First-principles data

Task: estimate the LDA result for a two-dimensional (2D) nanosheet of MoS$_2$ (lattice parameters set to MoSe$_2$ values).
Answer: ionization potential 5.95 eV

Q: What does MS2 give for A-type Y$_2$O$_3$ ((11$\bar{2}$0) biaxial strain, ε = +3%)?
A: The energy relative to the unstrained cell is 14.42 meV/atom and the mean in-plane stress, positive in tension is 5.896 GPa.

Task: estimate the r2SCAN result for a two-dimensional (2D) nanosheet of BiSbTe$_2$Se (remark: doubtful).
Answer: ionization potential 5.79 eV

Q: What does PBE give for a two-dimensional (2D) nanosheet of SnSeTe?
A: The density of states within about 0.2 eV of the Fermi level is 0.387 states/eV per atom.

Task: estimate the RPBE result for monoclinic ordered In$_{0.5}$Ga$_{0.5}$AlO$_3$ (Pm, No. 6) (remark: doubtful: it includes the strain energy of another functional's geometry).
Answer: formation energy -2.02 eV per atom

Task: estimate the HSE06@PBE result for HfSn3S7Se (P3m1) (at 4.5 GPa).
Answer: computed band gap 1.26 eV

Q: What does AM05+U give for Mg2ZnO3 (P-3m1)?
A: The mean electron effective mass is 0.31 electron masses.

Task: estimate the LDA result for trigonal TaVS$_2$Se$_2$ (P3m1, No. 156).
Answer: net magnetic moment 0.13 μB per atom

Task: estimate the PBEsol result for monoclinic ZrTaSiGe (Pm, No. 6).
Answer: density 9.305 g/cm³, mean distance to the nearest neighbour 2.586 Å, lattice constant a 5.184 Å, lattice constant b 3.821 Å, lattice constant c 6.721 Å and β of the conventional cell 91.27 °

Task: estimate the PBE+D3(BJ) result for nevskite (BiSe) ((0001) biaxial strain, ε = -1.6%).
Answer: lattice constant a 4.150 Å, lattice constant c 23.06 Å, density 8.342 g/cm³, mean distance to the nearest neighbour 2.920 Å, shortest distance from Se to its first shell of neighbours 2.856 Å and longest distance from Se to its first shell of neighbours 3.074 Å
In the lab, unstrained BiSe (P-3m1) shows a = 4.15, c = 22.84 Å (X-ray diffraction). In the lab, unstrained BiSe (hexagonal, P-3m1) shows a density of 8.4 g/cm³.

Q: What does PBEsol give for trigonal ordered Mg$_{0.5}$Zn$_{0.5}$Te (P3m1, No. 156) ((0001) biaxial strain, ε = -2.4%)?
A: The hole mass (harmonic mean over directions) is 0.307 m_e, the energy relative to the unstrained cell is 9.802 meV/atom and the mean in-plane stress, positive in tension is -2.032 GPa.

Task: estimate the PBE+U result for Cu2FeO2F (P-3m1).
Answer: largest spin moment on one atom 4.200 μB

Q: What does MACE-MPA-0 (machine-learned potential) give for Y2Sc3AlN6 (C2/m) (at 15 GPa)?
A: The volume is 11.3 Å³ per atom.

Task: estimate the PET-OMat-S (machine-learned potential) result for ErYZnCd (F-43m).
Answer: bulk modulus 56 GPa

Task: estimate the PET-MAD-S 1.6 (machine-learned potential) result for Si2GeSn (P-6m2).
Answer: formation energy 0.12 eV per atom

Q: What does HSE06 give for cubic Cs$_3$Bi (Fm$\bar{3}$m, No. 225) (pressure: 2 GPa)?
A: The computed band gap is 1.29 eV.
In experiments on Cs3Bi (phase not stated) at ambient pressure, the band gap is 0.5 eV.